With PET-OMat-S+D3(BJ) (machine-learned potential), we obtain for Ga5AlP4As2 (Cm) (-1.5% biaxial strain in the (100) plane) a volume of 20.7 Å³/atom.
With SevenNet-l3i5 (machine-learned potential), we obtain for Nb5MoC3N3 (P3m1, No. 156) a volume of 11.0 Å³/atom.
With PBE, we obtain for orthorhombic TBCCO-2201 (Cmce, No. 64) (-2.4% biaxial strain in the (001) plane) a volume of 16.2 Å³/atom. In experiments on unstrained Tl2Ba2CuO6 (Cmce), the volume is 15.87 Å³/atom (diffraction).
Calculations on MgZnSn2O6 (R3, No. 146) with PBEsol yield a volume of 11.4 Å³/atom.
Calculations on MgNd (P4/mmm) (-1% biaxial strain in the (001) plane) with PET-OMat-S (machine-learned potential) yield a volume of 29.3 Å³/atom. Experiment gives unstrained MgNd (Pm-3m) a volume of 28.96 Å³/atom (diffraction).
With SevenNet-l3i5 (machine-learned potential), we obtain for fluorite-type SrCl2 (Fm-3m) a volume of 29.1 Å³/atom. Experimentally, it has a volume of 28.23 Å³/atom (diffraction).
Calculations on WMoO6 (P4/mmm) (at 2.5 GPa) with r2SCAN yield a volume of 13.6 Å³/atom.
Calculations on Zn3SSe2 (P3m1, No. 156) (+0.5% uniaxial strain along [1-100]) with Stillinger-Weber (force field) yield a volume of 21.9 Å³/atom.